Cu2CdGeS2Se2 (C2) | r²SCAN | unit-cell edge length a: 12.09 Å | lattice parameter b: 5.627 Å | unit-cell edge length c: 5.640 Å | volumetric mass density: 5.190 g/cm³ | average nearest-neighbour interatomic distance: 2.336 Å | conventional-cell β: 117.0 degrees
R-Nb2O5 (C2/m), -1% uniaxial strain along [010] | r²SCAN | unit-cell edge length a: 12.96 Å | lattice parameter b: 3.785 Å | unit-cell edge length c: 3.985 Å | volumetric mass density: 4.514 g/cm³ | average nearest-neighbour interatomic distance: 1.851 Å | minimum first-shell coordination distance d_min of Nb: 1.774 Å; vs experiment: unstrained Nb2O5 (phase not stated): density 4.548 g/cm³ (293 K)
MgSiO₃ ilmenite, under uniaxial strain of +4.5% in the [0001] direction | r²SCAN | unit-cell edge length a: 4.708 Å | unit-cell edge length c: 14.14 Å | volumetric mass density: 3.685 g/cm³ | average nearest-neighbour interatomic distance: 1.821 Å | minimum first-shell coordination distance d_min of Si: 1.774 Å | distance from Si to its farthest first-shell neighbor: 1.828 Å; vs experiment: MgSiO3 (akimotoite (ilmenite type), R-3): a = 4.735, c = 13.576 Å (298 K, after decompression from high-pressure run); unstrained MgSiO3 (ilmenite, R-3): density 3.81 g/cm³
RuO2 (P42/mnm) | r²SCAN | unit-cell edge length a: 4.480 Å | unit-cell edge length c: 3.107 Å | volumetric mass density: 7.088 g/cm³ | average nearest-neighbour interatomic distance: 1.934 Å; vs experiment: a = 4.52, c = 3.12 Å (C4 (rutile) type), density 6.97 g/cm³ (rutile)
Sr2AuAs (Fm-3m) | r²SCAN | unit-cell edge length a: 7.615 Å | volumetric mass density: 6.726 g/cm³ | average nearest-neighbour interatomic distance: 3.297 Å | shortest Au–X distance (X any atom): 3.297 Å
Al₂ScN₃ (I4̄m2) | r²SCAN | unit-cell edge length a: 3.202 Å | unit-cell edge length c: 13.70 Å | volumetric mass density: 3.334 g/cm³ | average nearest-neighbour interatomic distance: 1.942 Å | minimum first-shell coordination distance d_min of Al: 1.914 Å | distance from Al to its farthest first-shell neighbor: 1.917 Å
PtMgSrGe₂ (I4̄m2), under biaxial strain of +1.5% in the (001) plane | r²SCAN | unit-cell edge length a: 4.354 Å | unit-cell edge length c: 11.01 Å | volumetric mass density: 7.198 g/cm³ | average nearest-neighbour interatomic distance: 2.738 Å | minimum first-shell coordination distance d_min of Pt: 2.632 Å | distance from Pt to its farthest first-shell neighbor: 2.632 Å
CsRbTl2Hg2S4 (P2), +0.5% biaxial strain in the (001) plane | r²SCAN | unit-cell edge length a: 7.463 Å | lattice parameter b: 5.809 Å | unit-cell edge length c: 8.137 Å | volumetric mass density: 5.446 g/cm³ | average nearest-neighbour interatomic distance: 2.672 Å | minimum first-shell coordination distance d_min of Hg: 2.341 Å
TiGeO₄ (I4₁/a) | HSE06 | unit-cell edge length a: 4.675 Å | unit-cell edge length c: 10.30 Å | volumetric mass density: 5.445 g/cm³ | average nearest-neighbour interatomic distance: 1.802 Å
GaRh₂Mn (Fm3̄m) | r²SCAN | unit-cell edge length a: 6.020 Å | volumetric mass density: 10.06 g/cm³ | average nearest-neighbour interatomic distance: 2.607 Å
SbCrO₃ (R3c) | PBEsol | unit-cell edge length a: 5.472 Å | unit-cell edge length c: 13.58 Å | volumetric mass density: 6.271 g/cm³ | average nearest-neighbour interatomic distance: 1.984 Å
NiHfP (P6̄m2) | r²SCAN | unit-cell edge length a: 3.722 Å | unit-cell edge length c: 3.586 Å | volumetric mass density: 10.35 g/cm³ | average nearest-neighbour interatomic distance: 2.365 Å | minimum first-shell coordination distance d_min of P: 2.149 Å | distance from P to its farthest first-shell neighbor: 2.149 Å
Ru₃V₂ (I4/mmm) | r²SCAN | unit-cell edge length a: 2.981 Å | unit-cell edge length c: 15.27 Å | volumetric mass density: 9.912 g/cm³ | average nearest-neighbour interatomic distance: 2.497 Å
CsMgI3 (P63/mmc) | HSE06 | unit-cell edge length a: 8.354 Å | unit-cell edge length c: 7.069 Å | volumetric mass density: 4.181 g/cm³ | average nearest-neighbour interatomic distance: 3.171 Å
SbNTe (P2₁/c) | rVV10 | unit-cell edge length a: 8.753 Å | lattice parameter b: 4.795 Å | unit-cell edge length c: 9.951 Å | volumetric mass density: 4.232 g/cm³ | average nearest-neighbour interatomic distance: 2.239 Å | conventional-cell β: 98.19 degrees
Y6In2GaP3 (C2/m) | r²SCAN | unit-cell edge length a: 6.793 Å | lattice parameter b: 11.76 Å | unit-cell edge length c: 8.041 Å | volumetric mass density: 4.986 g/cm³ | average nearest-neighbour interatomic distance: 2.873 Å | conventional-cell β: 106.3 degrees
Ti3Co2Cu (P-3m1) | r²SCAN | unit-cell edge length a: 4.260 Å | unit-cell edge length c: 5.238 Å | volumetric mass density: 6.555 g/cm³ | average nearest-neighbour interatomic distance: 2.602 Å
AlScN₂ (P4/mmm), under biaxial strain of -1.2% in the (001) plane | HSE06 | unit-cell edge length a: 3.007 Å | unit-cell edge length c: 4.349 Å | volumetric mass density: 4.221 g/cm³ | average nearest-neighbour interatomic distance: 2.126 Å | minimum first-shell coordination distance d_min of Sc: 2.126 Å | distance from Sc to its farthest first-shell neighbor: 2.174 Å
NbGaBa₂O₆ (Fm3̄m) | r²SCAN | unit-cell edge length a: 8.064 Å | volumetric mass density: 6.755 g/cm³ | average nearest-neighbour interatomic distance: 2.175 Å | minimum first-shell coordination distance d_min of Nb: 2.003 Å | distance from Nb to its farthest first-shell neighbor: 2.003 Å
PdCoMn₄V₆ (I4/mmm) | r²SCAN (remark: doubtful) | unit-cell edge length a: 4.222 Å | unit-cell edge length c: 18.21 Å | volumetric mass density: 7.068 g/cm³ | average nearest-neighbour interatomic distance: 2.591 Å
K3YNb2O8 (P-3m1) | r²SCAN | unit-cell edge length a: 6.100 Å | unit-cell edge length c: 7.605 Å | volumetric mass density: 3.523 g/cm³ | average nearest-neighbour interatomic distance: 2.045 Å | average distance from K to the nearest atom: 2.664 Å
CdGa4P4Se (R3m), -1% uniaxial strain along [0001] | r²SCAN | unit-cell edge length a: 3.914 Å | unit-cell edge length c: 48.66 Å | volumetric mass density: 4.585 g/cm³ | average nearest-neighbour interatomic distance: 2.381 Å | minimum first-shell coordination distance d_min of P: 2.361 Å | distance from P to its farthest first-shell neighbor: 2.478 Å
ZnAlGaSe3Te (P1) | r²SCAN | unit-cell edge length a: 5.686 Å | lattice parameter b: 5.711 Å | unit-cell edge length c: 6.802 Å | volumetric mass density: 4.818 g/cm³ | average nearest-neighbour interatomic distance: 2.450 Å
Ga₄In₂NP₄As (P1), under biaxial strain of -1% in the (100) plane | HSE06 | unit-cell edge length a: 6.658 Å | lattice parameter b: 6.611 Å | unit-cell edge length c: 7.358 Å | volumetric mass density: 4.915 g/cm³ | average nearest-neighbour interatomic distance: 2.226 Å | minimum first-shell coordination distance d_min of As: 2.395 Å
SnSiO₄ (P222₁) | HSE06 | unit-cell edge length a: 5.312 Å | lattice parameter b: 8.221 Å | unit-cell edge length c: 5.058 Å | volumetric mass density: 3.170 g/cm³ | average nearest-neighbour interatomic distance: 1.721 Å
AuCs₅Br₄ (I4/mmm) | r²SCAN | unit-cell edge length a: 5.168 Å | unit-cell edge length c: 36.55 Å | volumetric mass density: 4.018 g/cm³ | average nearest-neighbour interatomic distance: 3.651 Å
Zn₂Au₂La (I4/mmm), under uniaxial strain of +0.5% in the [001] direction | r²SCAN | unit-cell edge length a: 4.172 Å | unit-cell edge length c: 11.99 Å | volumetric mass density: 10.56 g/cm³ | average nearest-neighbour interatomic distance: 2.753 Å | minimum first-shell coordination distance d_min of La: 3.268 Å | distance from La to its farthest first-shell neighbor: 3.268 Å
ZrTiSe2Te2 (P3m1), +1% uniaxial strain along [11-20] | r2SCAN+D3(BJ) | unit-cell edge length a: 3.777 Å | unit-cell edge length c: 12.86 Å | volumetric mass density: 5.738 g/cm³ | average nearest-neighbour interatomic distance: 2.686 Å | minimum first-shell coordination distance d_min of Te: 2.804 Å | distance from Te to its farthest first-shell neighbor: 2.898 Å
RhLiNa₂H₆ (P3̄m1), under biaxial strain of -0.8% in the (0001) plane | HSE06 | unit-cell edge length a: 5.163 Å | unit-cell edge length c: 4.958 Å | volumetric mass density: 2.349 g/cm³ | average nearest-neighbour interatomic distance: 1.835 Å | minimum first-shell coordination distance d_min of Na: 2.381 Å | distance from Na to its farthest first-shell neighbor: 2.600 Å
K2NiF4-type CdRb₂Cl₄ | r²SCAN | unit-cell edge length a: 5.220 Å | unit-cell edge length c: 16.25 Å | volumetric mass density: 3.190 g/cm³ | average nearest-neighbour interatomic distance: 2.790 Å; vs experiment: a = 5.195, c = 16.13 Å (single crystal, 295 K, single-crystal X-ray diffraction)
ZnBa₂NAs (P2₁/m) | r²SCAN | unit-cell edge length a: 7.157 Å | lattice parameter b: 4.190 Å | unit-cell edge length c: 9.199 Å | volumetric mass density: 5.447 g/cm³ | average nearest-neighbour interatomic distance: 2.356 Å | conventional-cell β: 108.5 degrees
ReB₂ (R3̄m), under biaxial strain of +0.8% in the (101̄0) plane | r²SCAN | unit-cell edge length a: 2.960 Å | unit-cell edge length c: 21.15 Å | volumetric mass density: 12.82 g/cm³ | average nearest-neighbour interatomic distance: 1.915 Å | minimum first-shell coordination distance d_min of Re: 2.175 Å | distance from Re to its farthest first-shell neighbor: 2.504 Å; vs experiment: unstrained ReB2 (hexagonal, P63/mmc): density 12.68 g/cm³ (theoretical density)